Formula  Symmetry  Case  measured  Method  Remark  Result
ZrTaAl4  F-43m  -  -  HSE06 hybrid DFT  -  DOS within ~0.2 eV of EF 0.399 states/eV per atom
Ta2CrMnCo2  C2/m  -  -  GGA-PBEsol  -  E_form -0.24 eV/atom
B19 MoIr  -  (001)-plane biaxial strain: +2%  -  MACE-MPA-0 (machine-learned potential)  -  elastic strain energy 24.23 meV atom⁻¹; average in-plane stress (tensile positive) 12.35 GPa
RuPdNi2Si8  P4/mmm, tetragonal  -  -  r2SCAN meta-GGA  -  V/N 14.1 A^3/atom
ScS  P-6m2, hexagonal  using the ScSe cell parameters  -  optB88-vdW  -  DOS within ~0.2 eV of EF 1.554 states/eV per atom; mean Fermi velocity ⟨vF⟩ 1.903 10⁵ m/s
MgNb2Ni3  P4/mmm, tetragonal  +1.6% biaxial strain parallel to (001), zero out-of-plane strain  -  GGA-PBEsol  -  DOS within ~0.2 eV of EF 0.761 states/eV per atom; elastic strain energy 7.605 meV atom⁻¹; average in-plane stress (tensile positive) 5.146 GPa
BeMgCd2Te2Se2  Cmm2  -  -  GGA-PBEsol  -  vL (polycrystal) 3.796 km s⁻¹; polycrystalline transverse sound velocity 1.901 km s⁻¹; Debye temperature from elastic wave velocities 210.7 K
CdZn3S3Te  Cm, monoclinic  +1.5% uniaxial deformation along [100]  -  r2SCAN meta-GGA  -  V/N 23.2 A^3/atom
HfRuAl2  F-43m, cubic  -  -  PBEsol on HSE06 bands + SOC  -  directionally averaged electron mobility at 300 K 355.3 cm²/Vs; hole mobility at 300 K averaged over x, y and z 186.2 cm²/Vs
wurtzite MnO  P63mc  -  MnO (Fm-3m): highest zone-centre phonon = 267 cm⁻¹ (295 K, infrared reflectivity)  SevenNet-0 (machine-learned potential)  not the ground state; without LO-TO splitting  highest Γ-point phonon frequency 414 cm^-1
CsLiSO4  F-43m, cubic  -  -  r2SCAN meta-GGA  -  electron effective mass m* 0.60 mₑ
HfPd2Mg  P63/mmc, hexagonal  -  -  LAK  -  DOS within ~0.2 eV of EF 0.563 states/eV per atom
Li3BrICl  Cc, monoclinic  (100)-plane biaxial strain: +1.5%  -  r2SCAN meta-GGA  without LO-TO splitting  highest Γ-point phonon frequency 357 cm^-1
TlSnI3  R-3, rhombohedral  -  -  r2SCAN0  -  computed minimum direct band gap 3.396 eV
NaBiSeTe  R3m  -  -  WC  -  V/N 29.2 A^3/atom
BiMoN3  Cmcm, orthorhombic  -  -  GGA-PBEsol  -  V/N 14.2 A^3/atom
K2Au2I3Cl  Cm, monoclinic  -  -  GGA-PBEsol  -  V/N 49.2 A^3/atom
Ba2Au4ZnGaIn2  C222, orthorhombic  -  -  r2SCAN meta-GGA  -  frequency of the lowest Γ-point optical mode (negative values denote imaginary frequencies) 21.79 cm^-1
HfGeO4  Cmmm, orthorhombic  +3% biaxial strain parallel to (001), zero out-of-plane strain  -  r2SCAN meta-GGA  -  elastic strain energy 27.97 meV atom⁻¹; average in-plane stress (tensile positive) 13.10 GPa
Zr6PtIn  Pm-3, cubic  -  -  GGA-PBEsol  -  E_form -0.43 eV/atom
pyrophyllite dehydroxylate (Al2Si4O11)  -  -  -  SevenNet-l3i5+D3(BJ) (machine-learned potential)  -  frequency of the lowest Γ-point optical mode (negative values denote imaginary frequencies) 63.21 cm^-1
Pt2SSeTe2  Cm, monoclinic  -  -  r2SCAN+rVV10+SOC  -  V/N 21.9 A^3/atom
Ca4TeSeF4  Cmmm, orthorhombic  (001)-plane biaxial strain: +3%  -  r2SCAN meta-GGA  -  V/N 19.2 A^3/atom
InCu  P63/mmc, hexagonal  -  -  r2SCAN meta-GGA  -  V/N 18.6 A^3/atom
Zr4Cd  I4/mmm, tetragonal  -  -  r2SCAN+SOC  -  V/N 22.6 A^3/atom
MnFePdGa  F-43m, cubic  -  -  HSE06 hybrid DFT  -  net magnetic moment μ 1.76 μB per atom
GeSiN2O  Cm, monoclinic  (001)-plane biaxial strain: +1.5%  -  GGA-PBEsol  -  V/N 13.2 A^3/atom
KAgH2  C2/m, monoclinic  -  -  vdW-DF-cx  -  computed minimum direct band gap 1.944 eV
WAu3  Pmmm, orthorhombic  -  -  r2SCAN meta-GGA  without LO-TO splitting  highest Γ-point phonon frequency 161 cm^-1
ZrSnTe4  P3m1, trigonal  -  -  vdW-DF3-opt1  -  DOS within ~0.2 eV of EF 0.422 states/eV per atom
half-Heusler TiIrAs  -  -  -  HSE06 hybrid DFT  -  computed minimum direct band gap 1.574 eV
In4AlSb5  I-4m2, tetragonal  +0.75% [110]/[001] shear strain  -  GGA-PBEsol  -  elastic strain energy 0.156 meV atom⁻¹; shear stress component 0.201 GPa